DFT results

HSE06@PBE gives Na₂SrGeS₄ (I-42m) (uniaxial strain ∥ [001]: +3%) a calculated direct gap Eg,dir of 3.591 eV. Measurements on unstrained Na2SrGeS4 (R3c) find a band gap of 3.8 eV (powder, optical absorption edge).
DFT (LDA) gives SrNiSnH (strontium nickel tin hydride) (P4/nmm) ((100) biaxial strain, ε = -2.4%) a volume of 17 Å3/atom.
PW91 gives InGaNSb (Pmm2) a calculated band gap of 0.0 eV.
PET-OMat-S (machine-learned potential) predicts that Rb₂Te (rubidium telluride) (Fm-3m) has a bulk modulus B of 12 GPa.
PBE0 predicts that K₄PbTe₃ (potassium lead telluride) (I4/mcm) has a calculated band gap of 2.2 eV.
PBE+rVV10L gives MoWO5 (Amm2) a DOS within ~0.2 eV of EF of 0.323 states/eV per atom.
DFT-PBEsol predicts that AuSn₈Sb (gold tin antimonide) (C222) (remark: doubtful) has a DOS within ~0.2 eV of EF of 0.533 states/eV per atom.
HSEsol gives NaInCl₄ (sodium indium chloride) (P3m1) a calculated direct gap Eg,dir of 1.280 eV.
PET-MAD-S 1.6 (machine-learned potential) predicts that 4H-SiC (P6₃mc) ((0001)-plane biaxial strain: +2.4%, cell clamped out of plane) has a strain energy Es of 20.06 meV/atom and an average of the two in-plane principal stresses (tension taken as positive) of 12.36 GPa.
PET-MAD-S 1.6 (machine-learned potential) gives zhangpeishanite (BaFCl) an E_f of -3.7 eV/atom.
DFT-PBEsol predicts that Pb₄SSeTe₂ (Pmm2) ((010)-plane biaxial strain: +1.6%, cell clamped out of plane) (remark: doubtful: the gap is so narrow that the bands may be inverted) has a direction-averaged hole mass mh (harmonic mean) of 0.105 m₀.
DFT (r2SCAN) gives ScLiSTe (Pmm2) a volume of 23 Å3/atom.
HSE06@PBE predicts that SiS2 (P6222) has a calculated direct gap Eg,dir of 3.131 eV.
DFT-PBEsol predicts that Ge₂ZrO₆ (Immm) has a calculated band gap of 0.8 eV.
DFT (LDA) gives hexagonal close-packed Ti (remark: without LO-TO splitting) a highest phonon wavenumber at q = 0 (without LO–TO splitting) of 210 1/cm.
DFT (r2SCAN) gives Cd₂SbVAs₄ (Pmm2) an E_f of 0.0 eV/atom.
LDA+U gives La₂NiO₄ (lanthanum nickel oxide) (I4/mmm) (at a pressure of 2 GPa) a net magnetization of 0.1 μB/atom.
HSE06@PBE predicts that Ge₂SSe (Pmn2₁) (uniaxial strain ∥ [100]: -0.5%) has a calculated direct gap Eg,dir of 1.682 eV. As measured, unstrained Ge2SSe (alloy, Pnma) has a smallest direct gap of 1.38 eV (polarised absorption and photoreflectance).
DFT-PBE gives Tl₆VNbO₈ (thallium vanadium niobium oxide) (Amm2) ((001)-plane biaxial strain: +1.6%, cell clamped out of plane) a mean nearest-neighbour (NN) spacing of 2.094 angstrom, a min. Tl–1NN distance of 2.484 angstrom and a first-shell Tl bond distance (max.) of 2.944 angstrom.
DFT-PBE gives Li₂SeO (P6₃mc) a volume of 14 Å3/atom.
PET-OMat-S (machine-learned potential) predicts that the Y-Hf-Ta compound YHf₂Ta (Pmm2) has a volume of 23 Å3/atom.
SCAN gives Al₃GaP₄ (aluminum gallium phosphide) (P-43m) (uniaxial strain ∥ [001]: -1.5%) a calculated band gap of 1.8 eV.
DFT-PBE gives HfZrGe₂O₈ (C222) (lattice fixed to that of HfZrMo₂O₈) a mean nearest-neighbour (NN) spacing of 2.003 angstrom and a ⟨dNN⟩ (Ge site, 6-fold coordination) of 2.004 angstrom.
PET-OMat-S (machine-learned potential) gives In2GaAlN4 (Pm) an E_f of -0.4 eV/atom.